crystal; space group; functional; result
YbRhIn4; Pmma; the Hubbard-I limit (on PBEsol, with multiplets scaled to measurement); f-ion valence in the Hubbard-I approximation 2
NaHoTi2O6; Pmn21; the Hubbard-I limit (on PBEsol, with multiplets scaled to measurement); "f-ion valence in the Hubbard-I approximation 3; energy to transfer an electron from the valence band to the f shell (Hubbard-I) 5.8 eV"
PrRh3B2; P6/mmm; the Hubbard-I limit (on PBEsol, with multiplets scaled to measurement); "f-ion valence in the Hubbard-I approximation 3; energy to transfer an electron from the valence band to the f shell (Hubbard-I) 2.8 eV"
Eu2SnCl6; P-62m; the Hubbard-I limit (on PBEsol, with multiplets scaled to measurement); f-ion valence in the Hubbard-I approximation 2